First-principles data

Task: estimate the r²SCAN+rVV10 result for 15R-ZnS.
Answer: average volume per atom 19.4 Å3/atom
As measured, it has a volume of 19.85 Å³/atom (15-layer polytype, diffraction).

Task: estimate the r²SCAN+rVV10, harmonic result for LiPbI3 in Cmc21.
Answer: r2SCAN frequency of the lowest optical mode at Γ (negative values denote imaginary frequencies) 17 cm⁻¹, frequency of the top phonon branch at Γ at the r2SCAN level, ignoring LO-TO splitting 304 cm⁻¹, lowest cell-doubling phonon frequency (r2SCAN, negative if imaginary) 3 cm⁻¹, most negative vibrational frequency with the r2SCAN meta-GGA (0 if all frequencies are real) 0 cm⁻¹, r²SCAN maximum phonon frequency ω_max 325 cm⁻¹ and average phonon frequency ⟨ω⟩ calculated with r2SCAN 103 cm⁻¹

Task: estimate the r²SCAN with independent particles and G0W0's gap, at 589 nm result for zinc-blende CdS in F-43m.
Answer: birefringence at 589 nm (if below the direct band gap) 0.000 and refractive index at 589 nm (for photon energies below the direct gap) 2.42

Q: What does r²SCAN+rVV10 give for the (110) surface of Mg2CdZn2Se5 in Cmc21?
A: The γ_surf is 0.50 J m⁻².

Task: estimate the phonons at Γ and the response to a field (r²SCAN+rVV10) result for CdAl4Sb4S in I-4 (temperature: 600, bands: hse06, carriers: holes, doping: 19).
Answer: εs (AMSET input) 13.0 and effective PO phonon energy ħω_PO 37 meV

Q: What does r²SCAN with independent particles and HSEsol's gap, at long wavelengths give for Cd3ZnTe4 in P-43m (gap: own, wavelength: 589, thickness: 500)?
A: The static refractive index in the independent-particle approximation is 2.72 and the IPA birefringence Δn(0) in the static limit is 0.000.

Task: estimate the DFT (PBEsol) result for anti-ThCr2Si2-type La2BiO2.
Answer: G 33 GPa and tensile modulus 85 GPa

Task: estimate the r²SCAN+rVV10 result for La3SnS6 in Cm.
Answer: mass per unit volume 4.54 g/cm³, ΔE vs. competing phases 70 meV atom⁻¹ and cohesive energy 5.44 eV atom⁻¹